{"compound": "InOI", "space_group": "Pmmn", "method": "r2SCAN", "electronic permittivity by r2SCAN": 4.78}
{"compound": "ReHfSi", "space_group": "P-62m", "method": "r²SCAN with spin-orbit coupling", "mean spin splitting at the Fermi level in r2SCAN [meV]": 118}
{"compound": "KRbCs2I4", "space_group": "R-3m", "method": "r²SCAN+rVV10", "magnetic moment [μB per atom]": 0.00}
{"compound": "LiScS2O8", "space_group": "P-4", "method": "r²SCAN+rVV10", "volume [Å³ per atom]": 16.2}
{"compound": "CaPb4P3O13H", "space_group": "P63", "method": "r2SCAN", "calculated band gap [eV]": 4.39}
{"compound": "CuTlO", "space_group": "P21/m", "method": "a calculation of effective masses (r²SCAN on HSE06's structure, without spin-orbit coupling)", "hole mass in the lightest direction [mₑ]": 0.503, "hole mass in the heaviest direction [mₑ]": 3.939, "holes' distance to the next band at their edge [eV]": 0.29}
{"compound": "Mg2In2Te5", "space_group": "P-3m1", "method": "rev-vdW-DF2", "calculated band gap [eV]": 0.31}
{"compound": "Al3Ti2", "space_group": "Fdd2", "method": "r2SCAN", "density [g/cm³]": 3.67, "energy above competing phases [meV/atom]": 44, "cohesive energy [eV/atom]": 4.45, "states at Fermi level [per eV per atom]": 0.50}
{"compound": "Zn3SeS2", "space_group": "Cmc21", "method": "HSE06", "calculated least direct gap [eV]": 2.72, "density [g/cm³]": 4.47, "energy above competing phases [meV/atom]": 12}
{"compound": "RbLi3TiSe4", "space_group": "P-43m", "system": "temperature: 600, doping: 21", "method": "a relaxation time of 10 fs in r²SCAN with spin-orbit coupling", "peak power factor with electrons at 600 K for 10 fs [μW/(cm K²)]": 21.7, "peak power factor with holes at 600 K for 10 fs [μW/(cm K²)]": 26.4}
{"compound": "RbBF4", "space_group": "Cmcm", "method": "r²SCAN+rVV10", "magnetic moment [μB per atom]": 0.00}
{"compound": "KSbH2", "space_group": "C2", "method": "r²SCAN+rVV10", "calculated least direct gap [eV]": 2.31}
{"compound": "Ir3CaB4", "space_group": "P63/m", "method": "r²SCAN+rVV10", "density [g/cm³]": 12.44, "energy above competing phases [meV/atom]": 145, "cohesive energy [eV/atom]": 6.67, "states at Fermi level [per eV per atom]": 0.26}
{"compound": "BaB2O3F2", "space_group": "C2", "method": "r2SCAN", "density [g/cm³]": 4.56, "cohesive energy [eV/atom]": 6.24}
{"compound": "SnCu2BaS4", "space_group": "P3121", "method": "Boltzmann equation in r²SCAN", "share of the lattice thermal conductivity that is tunnelling between modes at 300 K by the Boltzmann equation in r2SCAN [%]": 11, "mean lattice thermal conductivity at 300 K by the Boltzmann equation in r2SCAN [W/(m K)]": 1.84, "ratio of the lattice thermal conductivity in r2SCAN at 300 K in the best direction to that in the worst": 1.1, "lattice thermal conductivity in r2SCAN at 300 K in the worst direction [W/(m K)]": 1.78, "mean width of the phonons, as a share of their frequency, in r2SCAN at 300 K [%]": 4.2}
{"compound": "Cs2GeI4", "space_group": "I4/mmm", "method": "r²SCAN+rVV10", "volume [Å³ per atom]": 46.0}
{"compound": "YAl3C3", "space_group": "R3m", "method": "r²SCAN+rVV10", "hole mass in the heaviest direction [mₑ]": 1.33, "holes' distance to the next band at their edge [eV]": 0.22, "electrons' least distance to the next band, among the states near their edge [eV]": 1.59, "holes' least distance to the next band, among the states near their edge [eV]": 0.00, "mean mass of the heavier carrier [mₑ]": 0.66, "contrast between the electrons' and the holes' directions": 9.0}
{"compound": "PbO", "space_group": "P21/m", "expt.": "PbO (P4/nmm): band gap 1.94 eV (an indirect gap, at 300 K, by optical absorption, on a single crystal)", "method": "HSE06", "calculated band gap [eV]": 2.74}
{"compound": "Ir2La2GeAs", "space_group": "Imm2", "method": "r2SCAN", "volume [Å³ per atom]": 22.4}
{"compound": "RhBaSi", "space_group": "Pnma", "method": "r²SCAN, for the best-conducting or the mean polarisation", "energy of the lowest plasmon for the best-conducting or the mean polarisation [eV]": 10.81}
{"compound": "SnZrF6", "space_group": "Fm-3m", "method": "r2SCAN", "calculated least direct gap [eV]": 4.64}
{"compound": "rutile MgF2", "space_group": "P42/mnm", "system": "temperature: 300", "expt.": "thermal conductivity 14.6 W/(m K) (polycrystal, Irtran 1)", "method": "Boltzmann equation in r²SCAN", "mean lattice thermal conductivity at 300 K by the Boltzmann equation in r2SCAN [W/(m K)]": 22.32}
{"compound": "irarsite (IrAsS)", "space_group": "P213", "expt.": "IrAsS (pyrite-type derivative): density 10.23 g/cm³ (298 K, X-ray density)", "method": "r2SCAN", "density [g/cm³]": 10.13, "energy above competing phases [meV/atom]": 6, "cohesive energy [eV/atom]": 5.01}
{"compound": "RbSrAs", "space_group": "Pnma", "method": "r²SCAN+rVV10", "formation energy [eV per atom]": -1.00}